HP3-SiS2, neutral Si(i) defect, 30-atom supercell, Si-rich conditions by PBE+D3 (remark: doubtful: it includes the strain energy of another functional's geometry) -> energy of formation 2.92 eV
rhombohedral B2NP(11-20) (space group R3m), 7.2 Å thick film by DFT (r2SCAN) (remark: doubtful: it includes the strain energy of another functional's geometry) -> γ_surf 0.55 J m-2
tetragonal Nb2Ta2NaK3O12 (space group P-4m2) by HSE06@PBE -> computed E_gap 3.65 eV
SnGeO4 (space group P-421m), (001) surface, 18.3 Å film by PBE0@PBE -> electron affinity 5.07 eV
fcc Ag by DFT-LDA -> density of states within about 0.2 eV of the Fermi energy 0.273 states/eV per atom, Fermi velocity averaged over the Fermi surface 14.02 10⁵ m/s
monoclinic Bi3SbSeTe5 (space group Cm) by SevenNet-0 (machine-learned potential) (remark: doubtful: it includes the strain energy of another functional's geometry) -> formation energy from the elements -0.26 eV/atom
hexagonal VWS4 (space group P-6m2), neutral Vac(W) defect, 24-site supercell, all Δμ = 0 relative to the elemental phases by PBE+D3(BJ) -> energy of formation 6.44 eV
orthorhombic RuCS (space group Pmn2_1) by AM05 -> density of states within about 0.2 eV of the Fermi energy 0.215 states/eV per atom
alpha-Si3N4 (space group P31c) by MS2 -> computed widest band gap in the vicinity of the Fermi level 5.143 eV, computed HOMO-LUMO gap 5.143 eV; vs measured: optical gap 5.6 eV (powder, diffuse reflectance edge)
hexagonal VAlC2 (space group P6_3mc), neutral Vac(V) defect, simulation box of 32 atoms by optB88-vdW (remark: doubtful) -> cell spin magnetic moment 0.136 μB, largest atomic spin magnetic moment 0.014 μB
LaLuTe6, free-standing 2D crystal by DFT (PBE) (remark: doubtful) -> E_vac − EF 4.95 eV
Ti, (10-10)-cut slab, thickness of about 14 Å, with substitution of the outermost Ti by Ta by DFT (PBE) -> average distance from each atom to its closest neighbor 2.659 Å, vertical distance between the top and bottom atoms 12.98 Å, distance from a substituted site to the nearest host atom in the film 2.583 Å
rhombohedral Al2GaYO6 (space group R3) by DFT (PBE) -> computed E_gap 4.05 eV
ZrSSe (space group C2/m), sheet, 2 layers by r2SCAN+D3(BJ) -> hole effective mass (harmonic mean over directions) 0.237 m₀
CrB-type VB(001), 8.9 Å thick film by DFT (r2SCAN) -> density of states within about 0.2 eV of the Fermi energy 0.405 states/eV per atom
trigonal AlBCO (space group P3m1) by rev-vdW-DF2 (remark: without LO-TO splitting) -> top zone-centre optical mode 990 cm^-1